DFT results

PBEsol gives ScCuOSe (space group P4/nmm) a long-wavelength refractive index (mean over directions) of 3.185.
PET-MAD-S 1.6 (machine-learned potential) gives SnGe<sub>2</sub>Si<sub>6</sub>C (space group Cm, No. 8) a longitudinal speed of sound in a polycrystal of 6.660 km/s, a transverse speed of sound in a polycrystal of 3.918 km/s and an elastic Debye temperature of 478.4 K.
r2SCAN gives CoAs<sub>2</sub>O<sub>6</sub> (space group P-31m, No. 162) (remark: not the ground state) a volume of 10 Å³/atom.
PBEsol+D3(BJ) gives rock-salt sodium bromide (space group Fm-3m, No. 225) a volume of 25 Å³/atom. As measured, NaBr (Fm-3m) has a volume of 26.64 Å³/atom (diffraction).
r2SCAN predicts that SrSb<sub>2</sub>SnO<sub>6</sub> (space group R3, No. 146) (+4.5% uniaxial strain along [0001], other dimensions held) (remark: doubtful) has a static permittivity of 7.
r2SCAN predicts that ScCuTe2 (space group P-421m) has a lowest optical phonon at the zone centre (negative if imaginary) of 48.81 cm⁻¹.
PBEsol gives BiLu<sub>2</sub>AsO<sub>8</sub> (space group C2, No. 5) (on the lattice of Lu2BiSbO8) a lowest optical phonon at the zone centre (negative if imaginary) of 89.74 cm⁻¹.
M08-SO gives Al<sub>2</sub>In<sub>2</sub>Sc<sub>3</sub>N<sub>7</sub> (space group R-3m, No. 166) a theoretical smallest direct gap of 5.147 eV.
r2SCAN gives AgCu2SbO4 (space group I-42m) (remark: doubtful: it relaxed to a cell whose proportions differ from the given one's by over 8%) a volume of 13 Å³/atom.
r2SCAN predicts that SrFeN (space group P4/nmm) has a lowest optical phonon at the zone centre (negative if imaginary) of 79.03 cm⁻¹.
r2SCAN+D3(BJ)+SOC gives CuK<sub>5</sub>SbAs (space group R3m, No. 160) a hole mass (harmonic mean over directions) of 1.179 m_e.
r2SCAN gives InB<sub>3</sub>As<sub>2</sub>Sb<sub>2</sub> (space group C2, No. 5) a highest zone-centre vibration of the computed cell of 585.8 cm⁻¹.
EAM (force field) predicts that Mo<sub>4</sub>W<sub>5</sub> (space group I4/mmm, No. 139) has a volume of 16 Å³/atom.
r2SCAN gives GaAuSiSe<sub>4</sub> (space group I-4, No. 82) a density of 5.800 g/cm³, a mean distance to the nearest neighbour of 2.359 Å, a lattice constant a of 5.832 Å, a lattice constant c of 10.28 Å and a mean distance from the Au site to its 4 nearest neighbours of 2.602 Å.
PBEsol gives Tl<sub>3</sub>K<sub>2</sub>CsI<sub>6</sub> (space group Cm, No. 8) a bulk modulus of 14 GPa.
r2SCAN+SOC gives Ag<sub>2</sub>Pt<sub>5</sub>Pd (space group Immm, No. 71) a density of states within about 0.2 eV of the Fermi level of 0.856 states/eV per atom.
PET-MAD-S 1.6+D3(BJ) (machine-learned potential) gives CsKLi4AsP (space group Pmm2) an energy of formation of -0.7 eV/atom.
PBEsol gives ordered CaCd<sub>1.5</sub>Zn<sub>0.5</sub>O<sub>3</sub> (space group C2, No. 5) a density of 4.186 g/cm³, a mean distance to the nearest neighbour of 2.096 Å, a lattice constant a of 8.768 Å, a lattice constant b of 8.614 Å, a lattice constant c of 6.080 Å and a β of the conventional cell of 90.71 °.
PBEsol predicts that rubidium tetrabromopalladate (space group I4/mmm, No. 139) has a lowest optical phonon at the zone centre (negative if imaginary) of 29.77 cm⁻¹, a mean electronic relative permittivity of 3.086 and a long-wavelength refractive index (mean over directions) of 1.757.
HSE06 gives ordered Ga<sub>0.75</sub>Al<sub>0.25</sub>As<sub>0.5</sub>Sb<sub>0.5</sub> (space group R3m, No. 160) (-2% uniaxial strain along [1-100]) a theoretical band gap of 0.2 eV.
SCAN gives NiMoTi<sub>2</sub> (space group Fm-3m, No. 225) (on the lattice of Ti2MoAl) a net moment of 0.1 μB/atom.
PBEsol predicts that SZO (space group Pnma, No. 62) has an energy of formation of -3.4 eV/atom. As measured, it has a formation enthalpy of -1768 kJ/mol (orthorhombic perovskite, powder, 298.15 K, emf third-law analysis combined with binary oxide data).
Hartree-Fock gives NbAlCa<sub>2</sub>O<sub>6</sub> (space group I4/m, No. 87) a lowest optical phonon at the zone centre (negative if imaginary) of -96.88 cm⁻¹.
HSE06 predicts that double perovskite BiErBa<sub>2</sub>O<sub>6</sub> (on the lattice of Ba2ErSbO6) (remark: doubtful: the run may have ended in a false, metastable or unconverged electronic or spin state) has a density of states within about 0.2 eV of the Fermi level of 0.218 states/eV per atom, a spin polarisation near the Fermi level of -99.99 % and a largest spin moment on one atom of 3.119 μB.